DFT results

the gas-phase dissociative ionization e⁻ + SeHMe → SeH + CH3⁺ + 2 e⁻ by r2SCAN-D4//ωB97X-D3(BJ) (remark: not checked against measurements) -> thermochemical threshold energy at 0 K 12.64 eV
the gas-phase dissociative electron attachment e⁻ + C3F3 → CFCCF⁻ + F, parent molecule: trifluoropropargyl radical by PBE0-D3(BJ)//ωB97X-D3(BJ) (remark: not checked against measurements) -> thermochemical threshold energy at 0 K 3.14 eV
adsorbed NF<sub>3</sub> on clean AlN(10-10), coverage 1.08 per nm², reacted: split into N (on N) and 3 × F (on Al), 3 F-N bonds opened by ωB97M-V//r2SCAN+rVV10 (remark: not checked against measurements; other products may be lower) -> reactive adsorption energy from the gas (negative if exothermic) -11.07 eV
gas-phase ligand exchange between Al(CH<sub>3</sub>)<sub>2</sub>Cl and AlH<sub>3</sub> to form AlH(CH<sub>3</sub>)<sub>2</sub> and AlH<sub>2</sub>Cl by collision-limit rate theory on CCSD(T)//ωB97X-D3(BJ) (remark: not checked against measurements; no saddle was found, and the real rate may be far lower; the pair may be trapped as a complex) -> log10 of an upper bound on the rate constant in cm³ molecule⁻¹ s⁻¹ (100 °C, high-pressure limit) -10.0, log10 of an upper bound on the rate constant in cm³ molecule⁻¹ s⁻¹ (200 °C, high-pressure limit) -9.8, log10 of an upper bound on the rate constant in cm³ molecule⁻¹ s⁻¹ (300 °C, high-pressure limit) -9.6, log10 of an upper bound on the rate constant in cm³ molecule⁻¹ s⁻¹ (400 °C, high-pressure limit) -9.5
4H-silicon carbide (space group P6<sub>3</sub>mc), B at the C position next to O at an interstitial site (B<sub>C</sub>–O<sub>i</sub>), 4H polytype, charge -1, on the C site with 4 Si at 1.89 Å, atom: O with 1 B at 1.43 Å and 2 Si at 1.58 to 2.09 Å, part of the defect by r2SCAN meta-GGA -> Bader charge of O (ground state) -1.66 e
TiTaN2 (space group I41/amd), Ru migration by the vacancy mechanism, an ordered alloy, on N's site, paired with a vacancy of N by optB86b-vdW on r2SCAN geometries (remark: the same calculation in r2SCAN missed its lab check; diffusion in real samples may be far faster) -> activation energy of diffusion with equilibrium vacancies (against N2) 3.99 eV
HZO (HfZrO<sub>4</sub>) (space group Pc), Cu at the Hf position (Cu<sub>Hf</sub>), polar orthorhombic phase, Hf and Zr in alternate (001) planes, charge +1, spin 2, about C1 symmetry, nucleus: O with 1 Cu at 1.95 Å, 1 Hf at 2.13 Å and 2 Zr at 2.15 to 2.28 Å, 1.95 Å from the atom with the most spin by HSE06 hybrid DFT (remark: this charge is never the stable one; a lower, rearranged state exists) -> isotropic ¹⁷O hyperfine coupling a -14.3 MHz, axial ¹⁷O hyperfine coupling b (A∥ = a + 2b) -9.09 MHz, quadrupole coupling eQVzz/h of ¹⁷O -3.72 MHz, field-gradient asymmetry η 0.35, net spin on the atom (in its Voronoi cell) 0.213 electrons, net s spin on the atom (in its PAW sphere) 0.008 electrons
amorphous phase of In-Ga-Zn-O with 10:1:1 cation stoichiometry, Zn atom (bonded to 4 O; 2.16 Å from the defect) at an O vacancy holding one H (charge +1; as H on metal; the missing O was bonded to 2 In, 1 Ga and 1 Zn; nearest metals In at 2.1 Å, Zn at 2.2 Å, In at 2.2 Å, Ga at 2.4 Å and In at 3.6 Å) by HSE06 on r2SCAN geometries (remark: such values missed their lab check; a learned potential made the glass) -> quadrupole coupling C_Q of ⁶⁷Zn 33.1 MHz
C overlayer of adatoms on Al-terminated Al<sub>3</sub>Ti(110), simulation cell of 1.4 nm² in the surface plane by RPBE//rev-vdW-DF2 (remark: not checked against measurements; the surface itself rearranges; lies above a mixture of thinner and denser layers in rev-vdW-DF2) -> mean formation energy per adsorbate (2.1 per nm², against CH4(g) and H2(g)) 2.51 eV, mean formation energy per adsorbate (4.3 per nm², against CH4(g) and H2(g)) 2.29 eV
molybdenum (Mo) (space group Im-3m), N-O pair (interstitial N and interstitial O), 108-atom host supercell by RPBE on rescaled r2SCAN geometries (remark: not checked against measurements; the interaction reaches far, so further shells and periodic images may matter; only an order of magnitude, with no vibrational entropy) -> log10 of the equilibrium pairing constant (the pairs' concentration over the product of the lone atoms', all per host atom, in dilute solution at 100 °C) 7.7, log10 of the equilibrium pairing constant (the pairs' concentration over the product of the lone atoms', all per host atom, in dilute solution at 400 °C) 4.4
quartz (silica) (space group P3<sub>2</sub>21), As at the Si position next to F at an interstitial site (As<sub>Si</sub>–F<sub>i</sub>), charge +1, spin 1/2, about C1 symmetry, nucleus: O with 1 As at 1.68 Å and 1 Si at 1.68 Å, 2.38 Å from the atom with the most spin by HSE06 hybrid DFT -> principal ¹⁷O hyperfine value (smallest in size) 5.74 MHz, principal ¹⁷O hyperfine value (middle in size) 6.05 MHz, principal ¹⁷O hyperfine value (largest in size) -16.9 MHz, core-polarization part of the isotropic ¹⁷O hyperfine coupling 6.01 MHz
electron-attachment-induced PH<sub>3</sub> loss from gas-phase CuCl(PH<sub>3</sub>) giving CuCl⁻ by r2SCAN-D4//ωB97X-D3(BJ) (remark: not checked against measurements) -> thermochemical threshold energy at 0 K 0.48 eV
gas-phase ion-pair formation e⁻ + Rh(hfac)(C2H4)2 → Rh(C2H4)2⁺ + hfac⁻ + e⁻, hfac: hexafluoroacetylacetonato by ωB97M-V//ωB97X-D3(BJ) (remark: not checked against measurements; a ground state's spin is unsure) -> thermochemical threshold energy at 0 K 6.95 eV
splitting of a free ZrF<sub>2</sub>(NH<sub>2</sub>) molecule into neutral ZrF(NH<sub>2</sub>) and F fragments by B2GP-PLYP-D3(BJ)//ωB97X-D3(BJ) (remark: not checked against measurements; a ground state's spin is unsure) -> bond dissociation energy at 0 K 7.04 eV
Al(CH<sub>3</sub>)<sub>3</sub> on CH<sub>3</sub>-covered, Al-terminated θ-CuAl<sub>2</sub>(001) (CH<sub>3</sub> coverage 4.1 nm⁻²), simulation cell of 1.46 nm² in the surface plane by optB88-vdW//rev-vdW-DF2 (remark: the same calculation in rev-vdW-DF2 missed its lab check on clean surfaces; the surface itself rearranges) -> adsorption energy (negative if bound) -1.12 eV, change in adsorption energy from the clean surface (positive if weaker) -0.09 eV
Cl-doped amorphous In-Zn-O (one Cl_O, In:Zn = 2:1), on a fourfold-coordinated O site with Zn (2.07, 2.10 Å) and In (2.17, 2.32 Å) neighbors in the defect-free host by HISS (remark: a learned potential made the glass; not checked against measurements; one site in one model; includes a lasting rearrangement of the glass) -> transition level below conduction band (+1/-1) -1.32 eV
wurtzite-structure AlN with 8.33% of its cation sites occupied by La, (0001) film, ε<sub>xx</sub> = ε<sub>yy</sub> = +2%, single SQS cell (Al<sub>44</sub>La<sub>4</sub>N<sub>48</sub>), lowest unconstrained switching pathway found, 48 f.u. switched by HSE06 on r2SCAN+rVV10 geometries (remark: not checked against measurements) -> switching barrier 55.5 meV per formula unit
CH<sub>4</sub> on fluorinated m-ZrO<sub>2</sub>(-111), surface F density 18.0 × 10¹⁴ cm⁻², undissociated, 0.75 molecules/nm² by ωB97M-V//r2SCAN+rVV10 (remark: not checked against measurements; the surface is metastable, as it has a lower form) -> adsorption energy (negative if bound) -0.20 eV
InGaZnO4 (space group P2/m), Sn on Ga's site next to a vacancy of O, Ga and Zn ordered in rows, charge +1, on the O site with 2 Ga at 1.88 to 2.15 Å and 2 Zn at 1.97 Å, atom: Zn with 4 O at 1.96 to 2.23 Å, 2.0 Å from the defect by r2SCAN meta-GGA -> Bader charge of Zn (ground state) 1.20 e, change in the Bader charge of Zn (from the perfect crystal) -0.13 e
amorphous Ga-Zn oxide (Ga:Zn = 1:5), O atom (bonded to 4 Zn; 2.95 Å from the defect) at interstitial H (charge -1; as H on metal; nearest metals Zn at 1.7 Å, Zn at 2.0 Å, Zn at 2.2 Å, Zn at 3.0 Å and Ga at 3.2 Å) by LAK on r2SCAN geometries (remark: such values missed their lab check; a learned potential made the glass; usually not the lowest form at this charge) -> quadrupole coupling C_Q of ¹⁷O 2.22 MHz
ruthenium (Ru) (space group P6<sub>3</sub>/mmc), cleavage on the (0001) plane, cut across the 2.13 Å interlayer gap by r2SCAN meta-GGA (remark: not checked against measurements) -> relaxed work of separation (both faces together, in the 1×1 cell) 5.70 J/m², rigid work of separation (both faces together, unrelaxed) 5.88 J/m², peak traction (in rigid separation) 39.7 GPa, opening at the peak traction 0.51 Å, rigid work of separation per broken bond 0.77 eV
solid Tl(Me)3, molecular crystal, space group P-1 by r2SCAN+rVV10//rev-vdW-DF2 (remark: the same calculation in rev-vdW-DF2 missed its lab check on differences between like compounds; melting and decomposition are ignored) -> log10 of the vapor pressure in Pa (-75 °C) -3.4, log10 of the vapor pressure in Pa (-25 °C) 0.3, log10 of the vapor pressure in Pa (25 °C) 2.7, sublimation temperature at a vapor pressure of 1 Torr 285 K
gaseous LaO⁺, singlet, cation of: lanthanum monoxide by ωB97X-D3(BJ) -> Hirshfeld charge on the La atom 1.50 e, Hirshfeld charge on the O atom -0.50 e
amorphous WO<sub>3</sub> with 4.1 OH/nm² (model of the native oxide on W), reaction [C4H10O3P]* + Ru(tmm)(CO)3 → [C4H10O3P]Ru(tmm)(CO)2* + CO (Ru(tmm)(CO)3 = tricarbonyl(trimethylenemethane)ruthenium) at a full inhibitor layer of butylphosphonic acid (bound by BuPO3H2 + OH* → PC4H10O3* + H2O; 1.4 per nm²), less one molecule per cell,, lateral cell area: 1.46 nm² by rev-vdW-DF2//r2SCAN+rVV10 (remark: not checked against measurements; an unconfirmed saddle; one patch of a glass that a learned potential made) -> transition-state energy (relative to the separated reactants) 1.56 eV, activation barrier (from the adsorbed state) 2.18 eV
(0001)-oriented α-Al<sub>2</sub>O<sub>3</sub> with a hydroxylated surface (15.3 bridging OH sites/nm²), band of the O-H stretch of OH bonded to two Al (the lower in wavenumber of 2 such; one mode per cell) at the reacting site before the step O-H* + SiMe3Cl → O-SiMe3* + HCl, lateral cell size 1.4 nm² by HSE06-D3(BJ) -> mean length of the stretching bonds 0.957 Å
pristine TiN(100), reaction Ru(EtCp)(dmpd) → Ru(EtCp)* + dmpd* (Ru(EtCp)(dmpd) = (2,4-dimethylpentadienyl)(ethylcyclopentadienyl)ruthenium) at a full inhibitor layer of butanethiol (bound by BuSH → C4H9S* + ½ H2; 5.6 per nm²), less one molecule per cell,, 1.78 nm² supercell, gas pressure 10 Pa by transition-state theory on r2SCAN+rVV10 (remark: not checked against measurements; from a constrained structure, not a true saddle; its electronic state is in doubt; the final products' energy is unknown; the inhibitors move aside, over an unknown barrier; the reference layer relaxed to a lower form; with estimated vibrations) -> log10 of the net rate per site in s⁻¹, ignoring competing reactions (150 °C) -96.7, log10 of the net rate per site in s⁻¹, ignoring competing reactions (250 °C) -78.5, log10 of the net rate per site in s⁻¹, ignoring competing reactions (350 °C) -66.2
CaNi2Si (space group P63/mmc) by RPBE -> lattice constant a 4.0302 Å, lattice constant c 10.0325 Å; vs experiment: a = 4.004, c = 9.886 Å (diffraction)
baddeleyite-type hafnium oxide, C at the O position next to S at the O position (C<sub>O</sub>–S<sub>O</sub>), charge -2, on the O site with 4 Hf at 2.14 to 2.25 Å and the O site with 3 Hf at 2.04 to 2.14 Å, atom: S with 5 Hf at 2.37 to 3.16 Å and 8 O at 2.68 to 3.03 Å, part of the defect by r2SCAN ΔSCF (remark: such values missed their lab check, which had only other elements) -> core-level S 2p binding-energy shift (relative to S on O's site at charge 0) -0.40 eV, initial-state part of the S 2p shift (relative to S on O's site at charge 0) -0.37 eV, final-state (screening) part of the S 2p shift (relative to S on O's site at charge 0) -0.03 eV
InAs (space group F-43m), cleavage on the (110) plane, cut between atomic planes 2.16 Å apart, with In and As outermost on both sides by r2SCAN meta-GGA (remark: on a k-mesh that may miss the band edges) -> calculated band gap (at a rigid opening of 1.05 Å) 0.06 eV, calculated band gap (at a rigid opening of 1.4 Å) 0.06 eV, calculated band gap (at a rigid opening of 1.9 Å) 0.07 eV, calculated band gap (at a rigid opening of 2.6 Å) 0.13 eV, calculated band gap (at a rigid opening of 3.6 Å) 0.20 eV
gas-phase electron-impact dissociative ionization e + SiCl<sub>3</sub>(SH) → SiCl<sub>3</sub>⁺ + SH + 2e by B2GP-PLYP-D3(BJ)//ωB97X-D3(BJ) (remark: not checked against measurements) -> thermochemical threshold energy at 0 K 11.58 eV
amorphous Ga-Zn-O with Ga:Zn = 1:1, O atom (bonded to 2 Ga and 2 Zn at 1.92 to 2.04 Å), quenched sample no. 2, free of defects by LAK on r2SCAN geometries (remark: such values missed their lab check; a learned potential made the glass) -> quadrupole coupling C_Q of ¹⁷O 2.85 MHz
lead at the Σ7 (321)[-111] symmetric tilt grain boundary in fcc aluminum, 1 solute atom per 1.19 nm² by DFT (PBEsol) (remark: only its sign in r2SCAN was checked against measurements) -> Rice-Wang change in the work of separation per solute atom (negative if embrittling) (solute at its most stable site on either fracture surface) -0.98 eV